Calculations on silver iodide (space group P-3m1) with r2SCAN+D4 yield a closest approach in energy of the top valence band to the next lower band around the VBM of 0.00 eV, a mh* along the lightest direction of 1.94 m0, a mh* along the heaviest direction of 2.26 m0, an energy separation to the next band at the valence band maximum of 0.00 eV and an electron effective mass averaged in the layer plane of 0.31 m0.

With r2SCAN+D4, we obtain for Ga4P3SCl (space group Pca2_1) a closest approach in energy of the top valence band to the next lower band around the VBM of 0.08 eV, a mh* along the lightest direction of 0.31 m0, an energy separation to the next band at the valence band maximum of 0.13 eV, a mean in-plane effective mass of holes mh* of 0.46 m0, a splitting between the spin-up and spin-down conduction band minima of 0.00 eV and an energy separation between the VBM and the opposite-spin valence band edge of 0.00 eV.

With r2SCAN+D4, we obtain for gallium selenide (space group P-3m1) a closest approach in energy of the top valence band to the next lower band around the VBM of 1.33 eV, a mh* along the lightest direction of 0.15 m0, a mh* along the heaviest direction of 1.58 m0, an energy separation to the next band at the valence band maximum of 1.42 eV, a splitting between the spin-up and spin-down conduction band minima of 0.00 eV and an energy separation between the VBM and the opposite-spin valence band edge of 0.00 eV. In experiments on GaSe (phase not stated), the hole mass is 0.5 m_e (density-of-states, approximate value, p-type, Hall constant).

With r2SCAN+D4, we obtain for ScTeI (space group P2_1/m) a closest approach in energy of the top valence band to the next lower band around the VBM of 0.02 eV, a mh* along the lightest direction of 0.45 m0, a mh* along the heaviest direction of 1.16 m0, an energy separation to the next band at the valence band maximum of 0.09 eV, a mean in-plane effective mass of holes mh* of 0.64 m0 and a splitting between the spin-up and spin-down conduction band minima of 0.00 eV.

With r2SCAN+D4, we obtain for bismuth chloride (space group P6_322) a closest approach in energy of the top valence band to the next lower band around the VBM of 0.89 eV, a mh* along the lightest direction of 1.17 m0, a mh* along the heaviest direction of 2.04 m0, an energy separation to the next band at the valence band maximum of 0.99 eV, a larger of the average electron and hole effective masses of 1.36 m0 and an average effective mass m* of the heavier charge carrier relative to that of the lighter one of 2.52.

Calculations on 2H-molybdenum diselenide with r2SCAN+D4 yield a closest approach in energy of the top valence band to the next lower band around the VBM of 0.33 eV, a mh* along the lightest direction of 0.89 m0, a mh* along the heaviest direction of 1.07 m0, an energy separation to the next band at the valence band maximum of 0.96 eV and a mean in-plane effective mass of holes mh* of 0.89 m0. Experimentally, MoSe2 (P63/mmc) has a hole mass of 0.6 m_e (monolayer, 80 K, micro-ARPES).

Calculations on rhombohedral LaFeO3 (space group R-3c) with r2SCAN+U yield a closest approach in energy of the top valence band to the next lower band around the VBM of 0.07 eV, a mh* along the lightest direction of 0.98 m0, a mh* along the heaviest direction of 1.16 m0 and an energy separation to the next band at the valence band maximum of 0.13 eV.

Calculations on β-gallium(II) sulfide (space group P6_3/mmc) with r2SCAN+D4 yield a closest approach in energy of the top valence band to the next lower band around the VBM of 0.97 eV, a mh* along the lightest direction of 0.22 m0, a mh* along the heaviest direction of 2.54 m0, an energy separation to the next band at the valence band maximum of 1.35 eV and a mean in-plane effective mass of holes mh* of 2.54 m0.

With r2SCAN+D4, we obtain for tellurium monoiodide (space group C2/m) a closest approach in energy of the top valence band to the next lower band around the VBM of 0.33 eV, a mh* along the lightest direction of 0.45 m0, a mh* along the heaviest direction of 0.78 m0, an energy separation to the next band at the valence band maximum of 0.52 eV and a larger of the average electron and hole effective masses of 0.57 m0.

With r2SCAN+D4, we obtain for tetragonal BiOI (space group P4/nmm) a closest approach in energy of the top valence band to the next lower band around the VBM of 0.00 eV, a mh* along the lightest direction of 0.51 m0, a mh* along the heaviest direction of 10.54 m0, an energy separation to the next band at the valence band maximum of 0.13 eV and an electron effective mass averaged in the layer plane of 0.21 m0.

Calculations on Hg(SeCN)2 (space group P2_1/c) with r2SCAN+D4 yield a closest approach in energy of the top valence band to the next lower band around the VBM of 0.00 eV, a mh* along the lightest direction of 0.57 m0, a mh* along the heaviest direction of 8.10 m0 and an energy separation to the next band at the valence band maximum of 0.10 eV.

With r2SCAN+U, we obtain for alpha-chromia a closest approach in energy of the top valence band to the next lower band around the VBM of 0.00 eV, a mh* along the lightest direction of 5.20 m0, a mh* along the heaviest direction of 5.43 m0, an energy separation to the next band at the valence band maximum of 0.26 eV, a splitting between the spin-up and spin-down conduction band minima of 0.00 eV and an energy separation between the VBM and the opposite-spin valence band edge of 0.00 eV.

Calculations on alpha-germanium telluride with r2SCAN+D4 yield a closest approach in energy of the top valence band to the next lower band around the VBM of 1.49 eV, a mh* along the lightest direction of 0.19 m0, a mh* along the heaviest direction of 0.26 m0, an energy separation to the next band at the valence band maximum of 1.65 eV and a conduction-band complexity factor of 9.0. As measured, GeTe (R3m) has a hole mass of 0.3 m_e (2e+20 carriers per cm³, density-of-states).